First-principles data

Formula & Symmetry & Case & Functional & Remark & Result & experiment \\
\hline
CH6F6N3As & R-3m & keeping the CH6F6N3P lattice & r2SCAN+D3(BJ) & - & calculated direct gap Eg,dir 4.044 eV & - \\
Ca3MgO & Pm-3m & - & hybrid DFT (HSE06) & - & lowest Γ-point phonon frequency excluding acoustic modes (imaginary reported as negative) 145.7 1/cm & - \\
CaS2C2O6F6 & R-3 & (0001)-plane biaxial strain: +1.2% & HSE06+D3(BJ) & - & calculated direct gap Eg,dir 8.696 eV & - \\
Cu3InSnBi & R3 & - & DFT-PBEsol & doubtful & DOS within ~0.2 eV of EF 0.460 states/eV per atom & - \\
TiMn2S6 & C2/m & under 4 GPa pressure & r2SCAN-L & - & DOS within ~0.2 eV of EF 0.259 states/eV per atom; spin polarization around the Fermi energy -15.77 %; max. atomic spin moment ms 2.711 μ_B & - \\
SrCuSb & P63/mmc & - & DFT (r2SCAN) & - & crystal density 5.771 g/cc; average distance from each atom to its closest neighbor 2.880 angstrom; a-axis length 4.514 angstrom; c-axis length 8.900 angstrom; mean Sr-site bond distance (CN = 12) 3.427 angstrom & a = 4.527, c = 8.752 Å (powder, X-ray diffraction) \\
NpCu4Al8 & I4/mmm & +4.5% (001) biaxial strain, out-of-plane dimension fixed & DFT (r2SCAN) & - & DOS within ~0.4 eV of EF 0.449 states/eV per atom; spin polarization around the Fermi energy 38.10 %; strain energy Es 48.78 meV per atom; mean in-plane normal stress in the tension-positive convention 10.25 GPa & - \\
WOCl2 & C2/m & at 3 GPa & r2SCAN+rVV10 & - & DOS within ~0.2 eV of EF 0.233 states/eV per atom & - \\
Se2S & P21 & under 8 GPa pressure & r2SCAN+D3(BJ) & - & conduction-band effective mass 0.38 mₑ & - \\
Na2AuBi & Cmcm & - & DFT (r2SCAN) & - & atomic volume 26.6 Å³ per atom & - \\
V2Mn3CoSn2 & R3m & - & HSE12s & - & atomic volume 12.9 Å³ per atom & - \\
PbGeAs2 & P-4m2 & - & vdW-DF & doubtful: it relaxed to a cell whose proportions differ from the given one's by over 8% & lowest Γ-point phonon frequency excluding acoustic modes (imaginary reported as negative) 34.17 1/cm & - \\
Mg2ScNbO6 & Fm-3m & - & SCAN+rVV10 & doubtful & directionally averaged hole effective mass (harmonic mean) 1.530 mₑ & - \\
Y6ScInN8 & P2/m & - & DFT (r2SCAN) & - & crystal density 5.964 g/cc; average distance from each atom to its closest neighbor 2.391 angstrom; a-axis length 5.928 angstrom; unit cell dimension b 3.416 angstrom; c-axis length 11.24 angstrom; conventional unit cell angle β 99.86 ° & - \\
NiIn4Ag & P4/mmm & +1.5% (001) biaxial strain, out-of-plane dimension fixed & DFT (r2SCAN) & - & average distance from each atom to its closest neighbor 2.908 angstrom; shortest Ag–neighbor distance in the first coordination shell 3.073 angstrom; longest center-to-vertex distance in the Ag coordination polyhedron 3.164 angstrom & - \\
SrCaMoO5 & P1 & - & LMBJ & - & calculated energy gap 3.78 eV & - \\
holmium oxyfluoride (HoOF) & R-3m & - & DFT (r2SCAN) & - & max. atomic spin moment ms 3.936 μ_B & - \\
Nb5Ag3 & C2/m & - & WC & - & formation energy from the elements 0.30 eV per atom & - \\
CdHg3MgSe5 & R3m & under 1.5 GPa pressure & PBEsol+D3(BJ) & - & atomic volume 27.4 Å³ per atom & - \\
CaB2O3F2 & P31m & - & DFT-PBEsol & - & lowest Γ-point phonon frequency excluding acoustic modes (imaginary reported as negative) 134.1 1/cm; mean electronic dielectric constant ε∞ 2.784; isotropically averaged refractive index n(λ → ∞) 1.669; optical anisotropy Δn (ne − no) -0.016 & - \\
PbGe4 & R-3m & - & r2SCAN+rVV10 & - & DOS within ~0.2 eV of EF 0.293 states/eV per atom & - \\
HfTiNbSn & P4mm & - & DFT-PBEsol & - & atomic volume 18.9 Å³ per atom & - \\
Cd3Zn2SSe4 & R3m & - & MACE-MPA-0 (machine-learned potential) & - & K0 47 GPa & - \\
CsUAuTe3 & Cmcm & - & TM & - & calculated energy gap 0.00 eV & - \\